ordered In0.5Ga0.5Te (space group P-3m1) by r2SCAN+rVV10 -> total magnetic moment per atom 0.00 μB per atom
AlTiAsO6 (space group P321) by HSE06 -> calculated Eg 4.05 eV
HfZr2P (space group P42/n), (310) surface by r²SCAN -> specific surface energy 1.96 J/m²
TaNbO5 (space group P-1) by r2SCAN+rVV10 -> incompressibility 133 GPa
Re7CN2 (space group P-6m2) by r²SCAN -> formation energy per atom -0.03 eV/atom
CdBeS2 (space group I-42d) by HSE06 -> p-type Fermi surface complexity factor calculated with the HSE06 hybrid functional 1.0, smallest eigenvalue of the HSE06 hole effective mass tensor 0.73 m0, HSE06 hole effective mass along the heaviest direction 0.89 m0, minimum vertical separation between the two highest valence bands near the VBM (HSE06) 0.07 eV, assured HSE06 complexity factor for holes 1.0, assured hole density-of-states effective mass (HSE06) 0.85 m0
CoRhGa2 (space group Fm-3m) by r²SCAN -> crystal density 9.77 g/cm^3, formation energy with respect to competing phases 12 meV/atom, cohesive energy Ec 4.41 eV/atom, D(EF) 0.25 per eV per atom
Cs3LiGe4O10(110) slab (space group P-42_1m) by r²SCAN -> specific surface energy 0.45 J/m²
ErNi4B (space group P6/mmm) by r²SCAN -> crystal density 9.57 g/cm^3, formation energy with respect to competing phases -22 meV/atom, D(EF) 0.37 per eV per atom
Nb2B(112) slab (space group I4/mcm) by r²SCAN -> work function 3.17 eV
MoB4 (space group P6_3/mmc) by r2SCAN+rVV10 -> volume per atom 8.2 Å³/atom
SrCu2O3 (space group Cmmm), (001) surface by r2SCAN+U -> specific surface energy 0.85 J/m²
MnWO4 (space group P2/c) by r2SCAN+U -> incompressibility 139 GPa; vs observed: bulk modulus = 131 GPa (single crystal, high-pressure single-crystal diffraction of Macavei and Schulz)
Al7As3S6 (space group F222) by r2SCAN+rVV10 -> G-modulus 34 GPa, Young modulus 85 GPa
Nb22Se5S6 (space group C2/m) by r²SCAN -> G-modulus 55 GPa, Young modulus 139 GPa
AcBi12Sc11O36 (space group P1) by r²SCAN -> formation energy per atom -2.53 eV/atom
Ni2SiO4 olivine by r2SCAN+U -> formation energy per atom -2.05 eV/atom; vs observed: formation enthalpy = -1405.2 kJ/mol (olivine, 298.15 K)
TaSbO4 (space group P-1) by r²SCAN -> crystal density 7.33 g/cm^3, formation energy with respect to competing phases 46 meV/atom, cohesive energy Ec 6.02 eV/atom; vs observed: TaSbO4 (stibiotantalite, Pna21): density = 7.5 g/cm³
LiZr30Ge8N10Te4 (space group P2/m) by r2SCAN, with faces that a learned potential relaxed and DFT didn't -> E_form of a 5 nm particle from MLFF-relaxed slabs not re-relaxed in DFT -1.112 eV/atom
Ni3Zn2Ge4 (space group P-3m1) by r²SCAN -> crystal density 7.43 g/cm^3, formation energy with respect to competing phases 62 meV/atom, cohesive energy Ec 3.74 eV/atom, D(EF) 0.33 per eV per atom
ScRh2In (space group Fm-3m) by r²SCAN -> incompressibility 166 GPa
CaHg3Cd3O6(OH)Cl (space group C2/m) by r2SCAN+rVV10 -> volume per atom 15.5 Å³/atom
Li4P2Se6 (space group P-31m) by HSE06 -> volume per atom 20.4 Å³/atom
Ti3VC3N (space group I4_132) by r²SCAN -> volume per atom 9.6 Å³/atom